compound & space group & case & experimental value & theory & remark & result \\
\hline
Rb2Mg2H4ClF & I4/mmm & - & - & PET-MAD-S 1.6 (machine-learned potential) & - & bulk modulus B0 39 GPa \\
Ag2SbTe & P-6m2 & - & - & WC & doubtful & average Fermi velocity 7.975 10⁵ m/s \\
ordered Ba0.25Sr0.75ZnIn & Pm & - & - & PET-OMAD-S (machine-learned potential) & - & ΔHf -0.4 eV/atom \\
3R-InCuO2 & - & +3.6% shear strain between [0001] and [1-100] & - & SOGGA & - & strain energy per atom 0.900 meV per atom; σ_shear 0.581 GPa \\
ordered In0.2Al0.8P0.6As0.4 & I-4m2 & on the lattice of InGa4P3As2 & - & DFT (PBEsol) & - & softest optical mode frequency at q = 0 (negative if unstable) 51.97 cm^-1 \\
CoCaS2O8 & C2/m & - & - & r2SCAN meta-GGA & - & cell volume per atom 12 Å3/atom \\
LuKSe2 & P-3m1 & -2% biaxial strain in the (10-10) plane & - & r2SCAN meta-GGA & - & calculated direct gap Eg,dir 2.901 eV \\
NiRhY & Imma & - & - & DFT (PBEsol) & - & bulk modulus B0 153 GPa \\
Pb6CdS7 & I4/mmm & - & - & PET-OMAD-S (machine-learned potential) & - & bulk modulus B0 50 GPa \\
Mn2B & I4/mcm & on the lattice of Co2B & - & r2SCAN meta-GGA & - & softest optical mode frequency at q = 0 (negative if unstable) 170.7 cm^-1 \\
In2RbKAs2O & Cm & +2.25% shear strain between [010] and [100] & - & r2SCAN meta-GGA & without LO-TO splitting & maximum zone-center phonon frequency (no LO-TO splitting) 583 cm^-1 \\
Y3Ca & P4/mmm & - & - & HSE06 hybrid DFT & - & DOS within ~0.2 eV of EF 1.279 states/eV per atom; average Fermi velocity 2.236 10⁵ m/s \\
In2PBi & R3m & - & - & DFT-LDA & - & cell volume per atom 30 Å3/atom \\
AlZnMgCuTe4 & I-4 & - & - & DFT (PBEsol) & - & static dielectric constant ε0 11 \\
MgCa4 & I4/m & - & - & DFT (PBEsol) & - & cell volume per atom 37 Å3/atom \\
Lu2O2Te & P-3m1 & -1% biaxial strain in the (10-10) plane & - & HSE06 hybrid DFT & - & cell volume per atom 18 Å3/atom \\
TlOsOCl4 & C2/m & +3% biaxial strain in the (100) plane, other dimensions held & - & r2SCAN+rVV10 & - & calculated band gap 0.0 eV \\
GaPd2Sc & P63/mmc & - & - & HSE06 hybrid DFT & - & ΔHf -1.0 eV/atom \\
Pt2B & P63/mmc & +1.12% shear strain between [0001] and [11-20] & - & r2SCAN meta-GGA & - & DOS within ~0.2 eV of EF 0.542 states/eV per atom; strain energy per atom -0.208 meV per atom; σ_shear -0.292 GPa \\
ordered Mg0.5Hg0.5Te & Pmn21 & - & - & PET-OMat-S (machine-learned potential) & without LO-TO splitting & maximum zone-center phonon frequency (no LO-TO splitting) 244 cm^-1 \\
HgCs2GeSe4 & I-4 & - & - & DFT (PBEsol) & - & bulk modulus B0 22 GPa \\
In4ZnP4Se & R3m & - & - & r2SCAN meta-GGA & - & ΔHf -0.5 eV/atom \\
ordered Cd0.2Zn0.8S & R3m & on the lattice of CdZn4Se5 & - & HSE06 hybrid DFT & - & softest optical mode frequency at q = 0 (negative if unstable) 42.63 cm^-1 \\
Cu3PSe4 & P-43m & - & Cu3PSe4 (Pmn21): optical gap 1.4 eV (at room temperature, by diffuse reflectance, on a powder) & DFT (PBEsol) & - & calculated band gap 0.0 eV \\
ordered Cs0.5Rb1.5KAs & P3m1 & at 3 GPa & - & DFT (PBEsol) & - & cell volume per atom 34 Å3/atom \\
SnPtBaSi2 & I4mm & - & - & SevenNet-0 (machine-learned potential) & - & Hill-averaged shear modulus GH 17.56 GPa; polycrystalline Young's modulus (Hill) 48.12 GPa; C11 106.2 GPa; C12 59.84 GPa; C13 52.48 GPa; C33 57.57 GPa \\
Sc2ZnSeTe3 & P1 & - & - & r2SCAN meta-GGA & - & softest optical mode frequency at q = 0 (negative if unstable) 45.42 cm^-1; relative permittivity εr (electronic contribution, averaged over directions) 6.687; n∞ (orientational average) 2.586 \\
CsLi2BiBr6 & R-3 & -1% biaxial strain in the (10-10) plane & - & r2SCAN meta-GGA & - & softest optical mode frequency at q = 0 (negative if unstable) 30.85 cm^-1; relative permittivity εr (electronic contribution, averaged over directions) 3.060; n∞ (orientational average) 1.749 \\
Zn2MgS2Se & I-4m2 & +2.25% shear strain between [110] and [001] & - & r2SCAN meta-GGA & - & calculated direct gap Eg,dir 2.563 eV \\
CsNaPdO2 & C2/m & - & - & MACE-MPA-0 (machine-learned potential) & - & ΔHf -1.1 eV/atom \\
ordered Sc0.5In0.5N & P4/nmm & - & - & DFT-LDA & - & ΔHf -1.1 eV/atom \\
CdHg3Te4 & I-42m & at 2 GPa & - & DFT (PBEsol) & without LO-TO splitting & maximum zone-center phonon frequency (no LO-TO splitting) 163 cm^-1 \\